DFT results

tetragonal MoNb₂ in I4/mmm | GGA-PBEsol | C13 142.0 GPa | C33 325.1 GPa | C44 42.12 GPa | Drude ħω_p (rms average over x, y and z) 7.803 eV | ħω_p,ab 8.128 eV | Drude ħω_p (c-axis component) 7.109 eV
tetragonal Zn₂ScSi in P4/mmm | PET-OMat-S (machine-learned potential) | C44 55.21 GPa | Poisson's ratio (Voigt–Reuss–Hill average) 0.250 | polycrystalline longitudinal elastic wave velocity vl 5.356 km/s | polycrystalline transverse sound velocity 3.091 km/s | θD from the mean sound velocity 404.4 K
orthorhombic Li₃Pt in Pmmm | HISS | computed band gap Eg 0.00 eV
tetragonal Pt₂LaGe₂ in I4/mmm, keeping the LaNi₂Ge₂ lattice | r2SCAN+rVV10+SOC | DOS near EF (about ±0.2 eV) 0.579 states/eV per atom
tetragonal ordered Sn₀.₈₇₅Si₀.₁₂₅ in I-42m | GGA-PBEsol | DOS near EF (about ±0.2 eV) 0.502 states/eV per atom
HfZr2Pt3Zn3 in Amm2 | GGA-PBEsol | V/N 16.9 Å^3/atom
ScHf3Ti2 in Amm2 | GGA-PBEsol | B0 102 GPa
tetragonal AsTaO₄ in I4₁/a | HISS | lowest q = 0 optical phonon frequency ν_opt (minus sign if imaginary) -222.1 1/cm
rhombohedral TlO₃Br in R3m | AFQMC | E_coh per atom 2.617 eV/atom
rhombohedral GaMn₂B₆ in R-3m | r²SCAN (remark: without LO-TO splitting) | highest optical phonon frequency at Γ 884 1/cm
γ-Ge₃N₄ | GGA-PBEsol | E − E(P63/m) 58.25 meV atom⁻¹
trigonal Hg₃Pb₃S₄Se₂ in P3m1 | HSE | average electron effective mass 0.19 mₑ
ScNi2Si2 in I4/mmm, on the lattice of EuNi2Si2 | LDA+U | DOS near EF (about ±0.4 eV) 0.689 states/eV per atom
Ag2CuRu in I-4m2 | GGA-PBEsol | DOS near EF (about ±0.2 eV) 1.102 states/eV per atom | ⟨vF⟩ 1.863 10⁵ m/s | spin polarisation of the electronic states near the Fermi level -46.20 % | Hill shear modulus 43.90 GPa | Hill-averaged Young's modulus 120.3 GPa | max. atomic spin moment ms 1.022 μ_B
enargite-type Cu₃PS₄, -1.5% biaxial strain parallel to (010) | r²SCAN | a-axis length 7.113 angstrom | lattice constant b 6.375 angstrom | length of lattice vector c 5.947 angstrom | density 4.308 g/cm³ | average nearest-neighbor distance ⟨dNN⟩ 2.144 angstrom | d_min(S–first shell) 2.071 angstrom [lab value: Cu3PS4 (Pmn21): a = 7.289, b = 6.334, c = 6.083 Å (single crystal, 296 K, single-crystal XRD, on the paper's own axes)]
FePdPt2 in P4/mmm, +1.5% uniaxial strain along [110], other dimensions held | HSE | magnetization M 1.27 μ_B/atom
tetragonal Sn₄PtPd in P4/mmm | GGA-PBEsol | formation energy per atom -0.46 eV/atom
monoclinic TaGaSr₂O₆ in C2/m | GGA-PBEsol | formation energy per atom -2.89 eV/atom
trigonal Ga₂BP₃ in P3m1 | r²SCAN (remark: without LO-TO splitting) | highest optical phonon frequency at Γ 727 1/cm
tetragonal RhReZr₂ in P4/mmm | PBEsol+DMFT | maximum dynamically screened moment of a d shell in the paramagnetic state 0.000 μ_B | highest instantaneous on-site magnetic moment of the d electrons 1.211 μ_B | m*/m_band 1.036
delta-WN in P-6m2 | GGA-PBEsol | C33 747.4 GPa | C44 121.5 GPa | Poisson's ratio (Voigt–Reuss–Hill average) 0.312 | polycrystalline longitudinal elastic wave velocity vl 6.287 km/s | polycrystalline transverse sound velocity 3.288 km/s | θD from the mean sound velocity 507.0 K
rhombohedral W₂Hf₃ in R-3m, keeping the Ta₃W₂ lattice | PET-OMAD-S (machine-learned potential) | lowest q = 0 optical phonon frequency ν_opt (minus sign if imaginary) 108.2 1/cm
monoclinic WVCN in Pm | GGA-PBEsol | mean distance between the vanadium site and the 6 closest atoms 2.108 angstrom
tetragonal NbV₃ in P4/mmm | GGA-PBEsol | lowest q = 0 optical phonon frequency ν_opt (minus sign if imaginary) 156.1 1/cm
trigonal Ag₂PtPd₃S₆ in P-3m1 | HSE | V/N 18.9 Å^3/atom
monoclinic NiRh₂CoLa₂ in C2/m, ε_[010] = -0.8%, uniaxial | r²SCAN | lowest q = 0 optical phonon frequency ν_opt (minus sign if imaginary) 85.33 1/cm
tetragonal PtCaSi₃ in I4mm | GGA-PBEsol | phonon-limited in-plane resistivity ρab at 300 K 20.32 μΩ cm | phonon-induced electrical resistivity in the c direction at 300 K 27.24 μΩ cm | λep 0.463 | mean free path of electrons at 300 K 8.185 nm
trigonal SnCdPbS₃ in P3m1, +0.75% biaxial strain parallel to (0001) | GGA-PBEsol (remark: without LO-TO splitting) | highest optical phonon frequency at Γ 239 1/cm
tetragonal Lu₂Ba₃O₇ in I4/mmm, +1% biaxial strain parallel to (110) | MACE-MPA-0 (machine-learned potential) | E_strained − E_unstrained 1.483 meV atom⁻¹ | average in-plane stress (σxx + σyy)/2 (tensile > 0) 1.353 GPa
CuAgCdSiSe2Te2 in P1 | GGA-PBEsol (remark: doubtful: the gap is so narrow that the bands may be inverted) | orientationally averaged effective hole mass (harmonic average) 0.144 mₑ
FeSi-type RuGe, ε_[110] = -1%, uniaxial | SevenNet-0 (machine-learned potential) | E_strained − E_unstrained 0.147 meV atom⁻¹ | uniaxial normal stress (compression negative) -0.462 GPa
α-rhombohedral B, +2.4% biaxial strain parallel to (0001) | OFR2 | V/N 7.6 Å^3/atom [lab value: unstrained B (R-3m): volume 7.32 Å³/atom (diffraction)]